DFT results

| formula | space group | system | observed | functional | remark | result |
|---|---|---|---|---|---|---|
| rhombohedral AsIn<sub>4</sub>NP<sub>2</sub> | #160 | at 6 GPa | - | r²SCAN | - | calculated E<sub>gap</sub> 0.0 eV |
| tetragonal CGe<sub>3</sub>Sn<sub>4</sub> | #115 | - | - | HSE06 | - | mean atomic volume 25 Å^3/atom |
| SrPt2SiAl | I-4m2 | - | - | HSE03 | - | calculated E<sub>gap</sub> 0.0 eV |
| monoclinic ClCsI<sub>3</sub>KPd | #6 | - | - | PBEsol | doubtful | hole effective mass (harmonic mean over directions) 0.920 m_e |
| cubic In<sub>4</sub>LaY | #216 | - | - | HSE06 | without LO-TO splitting | maximum zone-center phonon frequency (no LO-TO splitting) 202 cm⁻¹ |
| monoclinic Cd<sub>3</sub>S<sub>2</sub>Te<sub>4</sub>Zn<sub>3</sub> | #8 | - | - | PET-OMAD-S (machine-learned potential) | - | B<sub>0</sub> 49 GPa |
| La2Zn2I | P-6m2 | - | - | v2-sregTM | - | N(E) within ~0.2 eV of E<sub>F</sub> 0.978 states/eV per atom |
| CaTaNbO6 | Cm | - | - | PBEsol | - | Debye temperature Θ<sub>D</sub> from the average sound velocity 424.1 K |
| trigonal CsI<sub>3</sub>K<sub>2</sub> | #164 | - | - | PBEsol | - | ΔH<sub>f</sub> -1.6 eV per atom |
| tetragonal Al<sub>2</sub>InSb<sub>4</sub>Sc | #82 | - | - | LDA | doubtful: it includes the strain energy of another functional's geometry | ΔH<sub>f</sub> -0.2 eV per atom |
| orthorhombic GePdSiTa | #31 | - | - | PBEsol | - | N(E) within ~0.2 eV of E<sub>F</sub> 0.525 states/eV per atom; shear modulus (VRH average) 49.20 GPa; Young's modulus E in the Hill approximation 134.1 GPa; Poisson's ratio (Voigt–Reuss–Hill average) 0.362; aggregate compressional wave velocity V<sub>P</sub> 4.722 km s⁻¹; speed of sound (shear waves, polycrystal) 2.193 km s⁻¹ |
| orthorhombic GaInS<sub>3</sub> | #36 | - | a = 3.811, b = 19.06, c = 6.194 Å (on the paper's own axes) | r2SCAN+D3(BJ) | - | lattice parameter along the a axis 3.763 Å; b-axis length 19.23 Å; c-axis lattice parameter 6.154 Å; theoretical density 4.188 g/cc; average nearest-neighbor distance 2.327 Å; mean shortest distance from S to any other atom 2.288 Å |
| monoclinic Cd<sub>4</sub>S<sub>3</sub>SeTe<sub>2</sub>Zn<sub>2</sub> | #5 | - | - | r²SCAN | - | mean atomic volume 27 Å^3/atom |
| alpha-IrV | - | -1% uniaxial strain along [100] | - | r²SCAN | - | N(E) within ~0.2 eV of E<sub>F</sub> 0.480 states/eV per atom; Fermi-surface average of v<sub>F</sub> 3.171 10⁵ m/s; E<sub>strain</sub> 1.359 meV atom⁻¹; stress along the uniaxial loading direction (positive for tension) -3.443 GPa |
| trigonal AsB<sub>3</sub>PSb | #156 | +1.6% uniaxial strain along [0001], other dimensions held | - | MACE-MPA-0 (machine-learned potential) | - | E<sub>strain</sub> 3.136 meV atom⁻¹; stress along the uniaxial loading direction (positive for tension) 4.173 GPa |
| tetragonal In<sub>2</sub>NaRbSi<sub>2</sub> | #99 | - | - | GAM | without LO-TO splitting | maximum zone-center phonon frequency (no LO-TO splitting) 272 cm⁻¹ |